Hg2Pb3Te5 in C2/m, (100) biaxial strain, ε = -2.4%
functional: MACE-MPA-0 (machine-learned potential)
atomic volume: 32.3 A^3/atom

Mg3CO in Cmme, at 4 GPa
functional: GGA-PBE
atomic volume: 13.5 A^3/atom

MnGa6 in Cmcm
functional: AM05
remark: doubtful: it includes the strain energy of another functional's geometry
ΔH_f: -0.09 eV/atom

LiGaO2 (lithium metagallate) in P41212
functional: GGA-PBEsol
electron effective mass m*: 0.40 m_0

Sb4S3SeTe2, nanosheet, uniaxial strain ε_yy = -1.2%, y in-plane and ⊥ shortest lattice vector
functional: HSE06@PBE
remark: doubtful
ionization energy: 5.36 eV

AlBN2 in P-4m2, -3.6% (001) biaxial strain, out-of-plane dimension fixed
functional: DFT-LDA
remark: without LO-TO splitting
top zone-centre optical mode: 1025 cm-1

Ag3Sb in Pmm2, [100] axis strained uniaxially by -0.8%
functional: DFT-LDA
atomic volume: 18.2 A^3/atom
observed: unstrained Ag3Sb (Pmm2): volume = 18.93 Å³/atom (diffraction)

NiAs-type molybdenum mononitride
functional: PET-OMat-S (machine-learned potential)
incompressibility: 324 GPa
observed: MoN (hexagonal delta, P63mc): bulk modulus = 335 GPa (powder, synchrotron XRD in diamond-anvil cell)